DFT results

crystal	symmetry	system	theory	result	experiment
niobium oxide NbO2	C2/m	-	r2SCAN	density 6.02 g/cm³; cohesive energy 6.77 eV/atom; states at Fermi level 0.302 per eV per atom	NbO2 (I41/a): density 5.9 g/cm³ (X-ray); NbO2 (tetragonal, I41/a): cohesive energy 6.9272 eV per atom (0 K)
C14 Laves phase NbFe2	P63/mmc	-	PBEsol+DMFT at 600 K with a fixed double counting, paramagnetic	paramagnet's gap by DMFT 0.0 eV; mass enhancement by DMFT 1.87; electronic heat capacity coefficient γ by DMFT, per formula unit 19.5 mJ/(mol K²); largest instantaneous local moment along one axis by DMFT 2.00 μB; paramagnet's largest lasting local moment along one axis by DMFT 0.78 μB	-
Re4FeAlB2	P-6m2	-	r2SCAN	volume 13 Å³ per atom	-
iron zinc germanide Fe3Zn3Ge4	Im-3m	-	r2SCAN	volume 16 Å³ per atom	-
bismuth telluride BiTe3	R-3m	-	the RPA on formation and cohesion (on r²SCAN's orbitals)	formation energy by the RPA -0.10 eV per atom; cohesive energy by the RPA 2.40 eV per atom	-
Fe2SbTe	P-6m2	-	r2SCAN	largest atomic moment 2.70 μB; magnetisation 0.00 T; size of the spin polarisation at Fermi level 0.00 %; lead of parallel spins over the best other order -59 meV per magnetic atom	-
Cu2SiS3	Imm2	-	HSE06	theoretical band gap 1.1 eV	Cu2SiS3 (Cc): band gap 2.56 eV (powder)
ordered ZnTe0.6Se0.4	I4/mmm	-	r²SCAN+rVV10	density 5.77 g/cm³; energy above competing phases 266 meV/atom; cohesive energy 2.52 eV/atom; states at Fermi level 0.07 per eV per atom	-
La2Fe11Ir6 intermetallic	R-3m	-	r2SCAN	self-consistent anisotropy field in r2SCAN -3.0 T; self-consistent magnetic hardness κ in r2SCAN 0.00; self-consistent bound on the energy product in r2SCAN 0 kJ/m³; magnetisation μ0M in r2SCAN 1.38 T	-
V2SiO6	Cm	-	r²SCAN+U	density 3.89 g/cm³; energy above competing phases 94 meV/atom	-
TiGeNbTe4	Cm	-	r²SCAN+rVV10	volume 26 Å³ per atom	-
titanium tantalum vanadium nitride Ti2TaVN6	P4mm	-	r2SCAN	net magnetic moment 0.0 μB per atom	-
potassium barium niobium oxide K3BaNb4O12	Im-3m	(310)-oriented surface	r2SCAN	surface energy 1.2 J/m²	-
Li2Zr2IrPtAlSn	R3m	-	HSEsol	theoretical least direct gap 1.96 eV; theoretical band gap with spin-orbit coupling 1.93 eV; density 9.52 g/cm³; energy above competing phases 3 meV/atom	-
calcium chromium niobium nitride Ca2CrNbN4	P2/m	-	r2SCAN	volume 12 Å³ per atom	-
Fe2CoPt	P4/mmm	-	r2SCAN	bulk modulus 207 GPa	-